Computed values

V2MnPd6 (C2/m), (001) surface, 7.7 Å film by TM => calculated band gap 0.0 eV
Cu3BiSe4 (Pmm2) by PET-OMAD-S (machine-learned potential) => volume 23 Å³/atom
GaHf2Pt9 (P4/mmm), neutral antisite Ga on the Pt sublattice (Ga_Pt) (site 2 of 4), vs. pure elements, 24 atoms/cell by r²SCAN => formation energy 1.1 eV
beta-Si3N4 (P63/m), Zn substituting for Si, 1 in 12 by DD-r2SCANH (remark: doubtful: the moment doesn't fit the electron count, so bands are partly filled on this k-mesh) => calculated widest gap near the Fermi level 4.075 eV, calculated gap between filled and empty levels 0.000 eV, net spin moment of the cell 1 μB, largest spin moment on one atom 0.557 μB; vs measured: undoped Si3N4 (c (cubic), Fd-3m): band gap = 4.8 eV
ClCsO2 (Cmcm), (100) face, thickness t = 12.9 Å by r²SCAN => surface energy 0.2 J/m2
La2Ni4P3 (I-4m2) by N12 => density of states within about 0.2 eV of the Fermi level 0.286 states/eV per atom
anti-CdI2-type dititanium monoxide, Au at the Ti position (Au_Ti), dopant: Au, 5.56% by PBEsol => density of states within about 0.4 eV of the Fermi level 0.501 states/eV per atom
NaCd2InS4 (I-42m), (100) surface, 6.0 Å film by PBEsol => electron affinity 4.0 eV
AgAlMg2Te4 (I-42m), As at the Te position (As_Te), on 1 of 20 sublattice sites by r²SCAN => lattice constant a 6.418 Å, lattice constant c 12.39 Å, mean distance from the doped site to its 4 nearest neighbours 2.548 Å, change in volume per atom -1.151 %
CuGeZr (P4/nmm) by BEEF-vdW (remark: doubtful: it includes the strain energy of another functional's geometry) => formation energy -0.6 eV/atom
Al3As4In5Sb4 (R3m), neutral antisite Al on the In sublattice (Al_In) (site 3 of 5), vs. pure elements, 64 atoms/cell by r2SCAN+SOC (remark: doubtful: it includes the strain energy of another functional's geometry) => formation energy -0.2 eV
InPt2Sc, (110)-oriented film, ~7 Å thick by PBEsol => density of states within about 0.2 eV of the Fermi level 0.355 states/eV per atom
tetragonal zircon BiVO4 (I41/amd), (100) surface, 3.7 Å film by r2SCAN+D3(BJ)-ATM => electron affinity 4.0 eV
PtAg2Cu3 (R3m), (11-20) surface, 8.1 Å film by r²SCAN => mean distance to the nearest neighbour 2.529 Å, distance between the film's outermost nuclei 7.181 Å, shortest distance between two atoms 2.401 Å
Co2NiW (I-4m2), (100) face, thickness t = 3.5 Å by PBEsol (remark: doubtful: this method may have relaxed the cell to another structure than the given one) => largest spin moment on one atom 1.308 μB
Nb2O6Sn (C2/m) by HSE06 => volume 14 Å³/atom; vs measured: Nb2O6Sn (C2/c): volume = 12.87 Å³/atom (diffraction)
HfIn4Rh6Ti (Amm2) by PBEsol => reflectance at 589 nm 49.89 %, refractive index at 589 nm 3.883, extinction coefficient at 589 nm 2.675, refractive index at 193 nm 1.727, extinction coefficient at 193 nm 2.216
cadmium dibromide (R-3m), 2D form, 1L by r2SCAN+rVV10 => ionization energy 7.6 eV
O7Sn2Sr3 (Cmcm), P at the O position (P_O) (site 2 of 4), on 1 of 14 sublattice sites by PBEsol (remark: doubtful) => net spin moment of the cell 0.498 μB, largest spin moment on one atom 0.157 μB
Ru4VZr5 (P4/mmm), (101) face, thickness t = 12.7 Å by HSE06 => net magnetic moment 0.2 μB/atom
Na4AgI5 (R-3m), (11-20) surface, 6.7 Å film by r²SCAN => ionization energy 5.1 eV
MoZn3 (P63/mmc), (0001) face, thickness t = 15.5 Å by HSE06 => calculated band gap 0.0 eV
Cu2GaInPt4 (I4/mmm) by PBEsol => transverse speed of sound in a polycrystal 2.205 km/s, elastic Debye temperature 301.8 K
Fe5PdPt4 (P2/m) by HSE12s => net magnetic moment 1.9 μB/atom